Compound	Symmetry	Functional	Calculated electronic band gap [eV]	experiment
Ni3TeO6	P1	r²SCAN+U	1.9	Ni3TeO6 (R3): optical gap = 2.6 eV (roughly, the onset of strong interband transitions, at 4.2 and 300 K, from optical transmittance, on a single crystal)
CuTaMoS4	Pmma	DFT-PBE	0.6	-
thallium indium sulfide	I-4m2, #119	DFT-HSE06	2.1	TlInS2 (C2/c): band gap = 2.2 eV (indirect)
Ir3As2P4	P21/c, #14	DFT-r2SCAN	0.8	-
cubic zinc telluride	-	HSEsol	2.2	band gap = 2.26 eV (cubic, 300 K)
KNb(PO4)2	C2/m	DFT-r2SCAN	3.1	-
manganese chromium oxide (Mn15CrO24)	R-3, #148	r²SCAN+U	0.2	-
sodium lanthanum iodide (Na3LaI6)	C2, #5	DFT-HSE06	4.3	-
LiAl(SO4)2	C2/m	DFT-HSE06	7.9	-
ordered GaSb0.5As0.5	I-42d, #122	r²SCANh	1.1	GaSb0.5As0.5 (alloy, F-43m): band gap = 0.81 eV
BaSrZnWO6	F-43m, #216	DFT-HSE06	4.5	BaSrZnWO6 (Fm-3m): band gap = 3.5 eV (powder, 295 K, diffuse reflectance)
potassium osmium oxide (KOsO3)	P63/mmc, #194	DFT-r2SCAN	0.8	-
thorium nitride fluoride	F-43m, #216	DFT-HSE06	4.7	ThNF (R-3m): band gap = 3.0 eV (approximate experimental value)
Cu2BeSiTe4	I-4, #82	DFT-HSE06	1.3	-
K2LiBO3	C2, #5	DFT-PBE	3.6	-
Be2HCl3	Cmcm	DFT-HSE06	7.2	-
iron arsenide sulfide	Fdd2, #43	DFT-HSE06	0.9	FeAsS (P21/c): band gap = 0.78 eV
tetragonal YOF	P4/nmm	DFT-HSE06	6.7	YOF (R-3m): band gap = 7.2 eV (powder)
silver vanadium fluoride (AgVF4)	P21/c, #14	r²SCAN+U	1.6	-
potassium copper phosphide (KCu2P)	R-3m, #166	DFT-HSE06	2.1	-
CsCdBS3	Aem2, #39	DFT-HSE06	3.2	-
rhombohedral lanthanum oxide fluoride	R-3m, #166	DFT-HSE06	5.9	-
KBa4Bi3O	I4/mcm	DFT-HSE06	1.3	-
zinc aluminum selenide	Pmm2, #25	HSEsol	2.1	ZnAl2Se4 (I-4): band gap = 3.52 eV (13 K, optical energy gap)
antiperovskite Co3PdN	-	DFT-PBE	0.0	-
potassium zirconium sulfide (K2Zr2S5)	C2/m, #12	DFT-HSE06	2.0	-
RbAlGe2O6	C2, #5	DFT-HSE06	5.6	-
HfGeF8	C2/c	DFT-HSE06	8.0	-
TlAgS2	Pna21	DFT-HSE06	0.5	TlAgS2 (phase not stated): band gap = 1.1 eV
Rb2USe4	I4/mmm	DFT-HSE06	0.9	-
zirconium chromium silicide (ZrCrSi)	Pnma, #62	DFT-r2SCAN	0.0	-
Gd3O2Cl5	P21/m, #11	r²SCAN+rVV10	3.5	-